Computed values

HSE06 predicts that Ba3Sr4O7 (Immm) (-2.4% uniaxial strain along [001]) has a calculated minimum direct band gap of 3.863 eV. mBEEF gives Mg4ZnSe5 (R3m) (at 6 GPa) a calculated minimum direct band gap of 3.123 eV. DSH gives wurtzite CdS (P63mc) (+2.25% shear strain between [0001] and [1-100]) a calculated minimum direct band gap of 2.555 eV. In the lab, unstrained CdS (P63mc) shows a band gap of 2.42 eV. DSH predicts that Ra2YBiO6 (C2/m) has a calculated minimum direct band gap of 4.941 eV. HSE06 gives RbSnAlF6 (P1) a calculated minimum direct band gap of 6.196 eV. GAM predicts that Ag2ZnPbS4 (I-4) has a calculated minimum direct band gap of 0.238 eV. SCAN gives InGaBP3 (P3m1) (biaxially strained by +1% in the (0001) plane, cell otherwise fixed) a calculated minimum direct band gap of 0.433 eV. r2SCAN+D4 gives nitrogen (Immm) a calculated minimum direct band gap of 7.941 eV. As measured, N2 (Pa-3) has an optical gap of 8.5 eV (film, 6 K, VUV absorption). HSE06 gives In2Ga3P4Sb (R3m) (+0.8% biaxial strain in the (0001) plane) a calculated minimum direct band gap of 0.345 eV, a strain-induced change in total energy of 1.473 meV/atom and an average in-plane stress (σxx + σyy)/2 (tensile > 0) of 1.211 GPa. evGW@r2SCAN gives GaB3N3P (R3m) a calculated minimum direct band gap of 2.799 eV. PBEsol gives ZnGa2SeSTe2 (P1) (-3% biaxial strain in the (100) plane, other dimensions held) a calculated minimum direct band gap of 1.375 eV. PBEsol gives ordered Cd0.8Mg0.2Se0.8Te0.2 (Imm2) a calculated minimum direct band gap of 0.666 eV. DD-RSH-CAM gives K2NaLuF6 (I4/m) a calculated minimum direct band gap of 13.43 eV. HSE06 predicts that PbSiS4 (I-4) has a calculated minimum direct band gap of 2.024 eV. LDA+SOC predicts that digallium pentatelluride (I4/m) has a calculated minimum direct band gap of 0.914 eV. In experiments on Ga2Te5 (I4/m), the smallest direct gap is 1.36 eV (film, optical absorption corrected for scattering). r2SCANh predicts that tetragonal PbTiO3 (P4mm) (+4.5% biaxial strain in the (110) plane) has a calculated minimum direct band gap of 3.802 eV. HSE06 predicts that ZnCN2 (R-3m) (-1.6% biaxial strain in the (11-20) plane) has a calculated minimum direct band gap of 4.741 eV. DD-RSH-CAM gives NaAg4Br5 (I4/mmm) (under biaxial strain of -0.8% in the (001) plane) a calculated minimum direct band gap of 4.630 eV. DD-RSH-CAM predicts that RbAu2PSe4 (I222) (under 1.5 GPa) has a calculated minimum direct band gap of 2.083 eV. HSE06 predicts that calcium peroxide (Cmcm) (in the SrO2 lattice) has a calculated minimum direct band gap of 4.686 eV. r2SCAN+rVV10 predicts that α-arsenic(III) selenide (uniaxial strain ε = -2% along [001]) has a calculated minimum direct band gap of 1.833 eV. Experiment gives unstrained As2Se3 (phase not stated) a smallest direct gap of 2.0 eV (single crystal, 300 K, optical absorption). HISS predicts that Rb2OsO2F4 (C2/m) (+0.75% shear, axes [010] and [100]) has a calculated minimum direct band gap of 4.197 eV. r2SCAN+D3(BJ) predicts that K2NaRhI4Br2 (C2/m) has a calculated minimum direct band gap of 1.608 eV. GW (G0W0@r2SCAN) predicts that zinc(II) oxide (P6_3mc) (biaxially strained by +1% in the (11-20) plane, cell otherwise fixed) has a calculated minimum direct band gap of 2.151 eV. Measurements on unstrained ZnO (wurtzite, P63mc) find a band gap of 3.2 eV.